DFT results

crystal, symmetry, case, method, remark, result, observed
Co2 Ni2 Si5 Zr3, "Pmm2, #25", "Ru on the Co site (next to 6 Si and 2 Zr), on 1 of 4 sublattice sites", MACE-MPA-0 (machine-learned potential), -, substitution energy 0.09 eV, -
body-centered tetragonal ZnO, -, "(100) slab, 8.3 Å thick film", PBE0@PBE, -, electron affinity 3.77 eV, ZnO (P63mc): electron affinity = 4.3 eV (quoted as conduction band energy)
Al1 Cd1 Ga1 Se4, "I-4, #82", -, LDA, -, bulk modulus 42 GPa, -
F6 Na2 Th1, "P-62m, #189", "(10-10) slab, 10.4 Å thick film", HSE06, -, electron affinity 0.88 eV, -
tetragonal HfO2, -, -, PBEsol, -, volume 10.9 Å³ per atom, HfO2 (P21/c): volume = 11.53 Å³/atom (diffraction)
Bi3 Sb1 Te6, -, "neutral Te-site vacancy (site 5 of 6) in a sheet, calculated in a cell of 20 atoms", PBE, -, height between the outermost atoms 7.484 Å; mean outward shift of the defect site's first shell of neighbours -0.069 Å; largest shift of a host atom 0.212 Å, -
ordered Sr0.5Ba0.5F2, "P4/mmm, #123", -, HSE06@PBE, -, calculated widest gap near the Fermi level 8.634 eV; calculated gap between filled and empty levels 8.634 eV, -
Hf1 Se6 Ti1 Zr1, "P3m1, #156", -, PBE+D3(BJ), -, lattice constant a 3.650 Å; lattice constant c 17.87 Å, -
c-BP, -, "(110) slab, 6.4 Å thick film", HSE06, -, electron affinity 4.91 eV, -
B1 PbTe, -, "(001) slab, 16.1 Å thick film", PET-OMAD-S (machine-learned potential), -, surface energy 0.22 J/m², -
delta-GaSe, -, "nanosheet, 2-layer slab", LDA, -, ionization potential 5.47 eV, GaSe (phase not stated): ionisation energy = 5.4 eV
CaSnF6, R-3, "In substituting for Sn, 1 in 4", rSCAN, doubtful: it includes the strain energy of another functional's geometry, substitution energy 4.11 eV, -
Ge1 Hf1 N8 Si4, "I-4, #82", -, PET-MAD-S 1.6 (machine-learned potential), -, shear modulus (Hill average) 88.30 GPa; Young's modulus (Hill average) 234.5 GPa; highest zone-centre vibration of the computed cell 960.6 cm⁻¹; Poisson's ratio (Hill average) 0.328; longitudinal speed of sound in a polycrystal 8.084 km/s; transverse speed of sound in a polycrystal 4.090 km/s, -
Cu1 Ni1 S2 Se2, "P2/m, #10", "(110) slab, 8.7 Å thick film", PBEsol, -, work function 4.96 eV, -
Hf1 S1 Te1, "P3m1, #156", -, PBE+D3(BJ), -, density of states within about 0.2 eV of the Fermi level 0.228 states/eV per atom; mean Fermi velocity 3.881 10⁵ m/s, -
HfTe2, P-3m1, "Bi substituting for Te, 1 in 18", PBE+D3(BJ), -, substitution energy 1.48 eV, -